Calculated properties

Crystal; Symmetry; Case; Functional; Result; experiment
tetragonal ZrPd5In; P4/mmm; -; MACE-MPA-0 (machine-learned potential); volume 18 Å³/atom; -
Y2Mo2O7; Fd-3m; -0.8% uniaxial strain along [001]; DFT (r2SCAN); volume 12 Å³/atom; unstrained Y2Mo2O7 (Fd-3m): volume = 12.17 Å³/atom (diffraction)
CuInSbS4; Imma; -; r²SCAN+D4; volume 21 Å³/atom; -
rhombohedral CdMgSeTe; R3m; -; PBEsol+D3(BJ); hole effective mass (harmonic mean over directions) 0.254 mₑ; -
TaCrIr6; P4/mmm; -; SevenNet-l3i5 (machine-learned potential); formation energy -0.5 eV/atom; -
trigonal Al2P2SnO8; P-3; -; r²SCAN+rVV10; formation energy -2.0 eV/atom; -
triclinic C4H12F4O2Se2Sn2; P-1; -; DD-r²SCANH; calculated electronic band gap 6.5 eV; -
monoclinic Po3AsP; P2/c; biaxially strained by +1.5% in the (100) plane; SCAN+rVV10; volume 28 Å³/atom; -